Calculated properties

BaYCuTe2Se in Cmcm | r2SCAN+rVV10 | highest phonon frequency: 214 cm-1 | highest longitudinal phonon frequency at gamma: 214 cm-1 | mean phonon frequency: 111 cm-1 | Debye temperature of the mean phonon frequency: 212 K | widest phonon gap: 0 cm-1 | zero point energy: 20.6 meV/atom
Li2VO(SO4)2 in I4cm | r2SCAN+U | highest phonon frequency: 1350 cm-1 | highest longitudinal phonon frequency at gamma: 1341 cm-1 | mean phonon frequency: 505 cm-1 | Debye temperature of the mean phonon frequency: 969 K | widest phonon gap: 243 cm-1 | zero point energy: 93.9 meV/atom
V2P4S13 in P-1 | r2SCAN+rVV10 | highest phonon frequency: 647 cm-1 | mean phonon frequency: 279 cm-1 | Debye temperature of the mean phonon frequency: 535 K | widest phonon gap: 39 cm-1 | zero point energy: 51.9 meV/atom | isochoric specific heat at 298 K: 0.617 J/(g K)
CaLaCrTiO6 in Pc | r2SCAN+U | highest phonon frequency: 766 cm-1 | mean phonon frequency: 346 cm-1 | Debye temperature of the mean phonon frequency: 664 K | widest phonon gap: 130 cm-1 | zero point energy: 64.4 meV/atom | isochoric specific heat at 298 K: 0.518 J/(g K)
TiCuSi in Pnma | DFT (r2SCAN) | highest phonon frequency: 406 cm-1 | mean phonon frequency: 246 cm-1 | Debye temperature of the mean phonon frequency: 473 K | widest phonon gap: 69 cm-1 | zero point energy: 45.8 meV/atom | isochoric specific heat at 298 K: 0.471 J/(g K)
CuAlCr4Se8 in F-43m | DFT (r2SCAN) | highest phonon frequency: 348 cm-1 | highest longitudinal phonon frequency at gamma: 346 cm-1 | mean phonon frequency: 187 cm-1 | Debye temperature of the mean phonon frequency: 359 K | widest phonon gap: 31 cm-1 | zero point energy: 34.8 meV/atom
Sr3YRhO6 in R-3c | DFT (r2SCAN) | highest phonon frequency: 600 cm-1 | highest longitudinal phonon frequency at gamma: 600 cm-1 | mean phonon frequency: 292 cm-1 | Debye temperature of the mean phonon frequency: 560 K | widest phonon gap: 9 cm-1 | zero point energy: 54.3 meV/atom
MgAuO2 in Cmmm | DFT (r2SCAN) (remark: may be too low, without LO-TO splitting) | highest phonon frequency: 693 cm-1
elpasolite Rb2NaAlF6 in Fm-3m | DFT (r2SCAN) | highest phonon frequency: 633 cm-1 | highest longitudinal phonon frequency at gamma: 633 cm-1 | mean phonon frequency: 260 cm-1 | Debye temperature of the mean phonon frequency: 498 K | widest phonon gap: 104 cm-1 | zero point energy: 48.3 meV/atom
C10H8MnN6O4S2 in P-1 | r2SCAN+rVV10 | highest phonon frequency: 3235 cm-1 | highest longitudinal phonon frequency at gamma: 3233 cm-1 | mean phonon frequency: 924 cm-1 | Debye temperature of the mean phonon frequency: 1773 K | widest phonon gap: 1081 cm-1 | zero point energy: 171.9 meV/atom
LiCa3SbO6 in R-3c | DFT (r2SCAN) | highest phonon frequency: 728 cm-1 | highest longitudinal phonon frequency at gamma: 728 cm-1 | mean phonon frequency: 324 cm-1 | Debye temperature of the mean phonon frequency: 621 K | widest phonon gap: 61 cm-1 | zero point energy: 60.2 meV/atom
ZrW2O8 in P213 | DFT (r2SCAN) | highest phonon frequency: 1040 cm-1 | mean phonon frequency: 379 cm-1 | Debye temperature of the mean phonon frequency: 727 K | widest phonon gap: 327 cm-1 | zero point energy: 70.5 meV/atom | isochoric specific heat at 298 K: 0.348 J/(g K) [observed: Debye temperature 333 K (0 K, from elastic constants, resonant ultrasound)]
calcium orthotellurate in R-3 | DFT (r2SCAN) | highest phonon frequency: 725 cm-1 | highest longitudinal phonon frequency at gamma: 725 cm-1 | mean phonon frequency: 357 cm-1 | Debye temperature of the mean phonon frequency: 684 K | widest phonon gap: 68 cm-1 | zero point energy: 66.3 meV/atom
Th3P4-type zirconium(IV) nitride | DFT (r2SCAN) | highest phonon frequency: 688 cm-1 | mean phonon frequency: 372 cm-1 | Debye temperature of the mean phonon frequency: 713 K | widest phonon gap: 16 cm-1 | zero point energy: 69.1 meV/atom | isochoric specific heat at 298 K: 0.399 J/(g K)
praseodymium aluminum borate in C2/c | DFT (r2SCAN) | highest phonon frequency: 1488 cm-1 | highest longitudinal phonon frequency at gamma: 1488 cm-1 | mean phonon frequency: 579 cm-1 | Debye temperature of the mean phonon frequency: 1111 K | widest phonon gap: 164 cm-1 | zero point energy: 107.8 meV/atom
Y5Ge2O12 in C2/m | DFT (r2SCAN) (remark: may be too low, without LO-TO splitting) | highest phonon frequency: 681 cm-1